| crystal | space group | system | method | remark | maximum zone-center phonon frequency (no LO-TO splitting) [cm^-1] | experiment |
|---|---|---|---|---|---|---|
| B2 CoGa | - | applied [001]–[110] shear of +2.25% | SevenNet-l3i5 (machine-learned potential) | without LO-TO splitting | 256 | - |
| Cd2SSe | I-42d, no. 122 | - | DFT (PBEsol) | without LO-TO splitting | 277 | - |
| V5Mo | P-3m1, no. 164 | - | HISS | doubtful: it relaxed to a cell whose proportions differ from the given one's by over 8%; without LO-TO splitting | 313 | - |
| HfTa2Zr3N6 | P-6m2, no. 187 | - | PET-OMat-S (machine-learned potential) | without LO-TO splitting | 649 | - |
| BaAs2B2O7 | R32, no. 155 | - | DFT (PBEsol) | without LO-TO splitting | 1180 | - |
| KLiO | Cmce | +2.25% shear strain between [100] and [010] | DFT (r2SCAN) | without LO-TO splitting | 676 | - |
| ScRuPtSn | I-4m2, no. 119 | - | PET-MAD-S 1.6 (machine-learned potential) | without LO-TO splitting | 255 | - |
| Hf3Al2B4 | R32 | - | DFT (r2SCAN) | without LO-TO splitting | 746 | - |
| Pt3TeS5 | Cm, no. 8 | +3% uniaxial deformation along [010], cell otherwise fixed | r²SCAN+D3(BJ) | without LO-TO splitting | 355 | - |
| BaCuIn3 | Pm-3m, no. 221 | - | DFT (PBEsol) | without LO-TO splitting | 216 | - |
| 2H-WTe2 | P63/mmc, no. 194 | - | r²SCAN+rVV10 | without LO-TO splitting | 247 | - |
| Cd6Te5Se | Cm, no. 8 | under biaxial strain of +1.5% in the (010) plane | MACE-MPA-0 (machine-learned potential) | without LO-TO splitting | 155 | - |
| In4AlPSb4 | R3m, no. 160 | - | DFT (PBEsol) | without LO-TO splitting | 314 | - |
| TeBiI | P3m1 | - | rVV10 | without LO-TO splitting | 143 | highest zone-centre phonon = 150 cm⁻¹ (trigonal layered ambient-pressure phase, single crystal, polarised Raman spectroscopy) |
| InSnSb | F-43m, no. 216 | using the AgSnSb cell parameters | DFT (r2SCAN) | without LO-TO splitting | 144 | - |
| Cs3ZnF6 | P-1, no. 2 | - | PET-MAD-S 1.6 (machine-learned potential) | doubtful; without LO-TO splitting | 487 | - |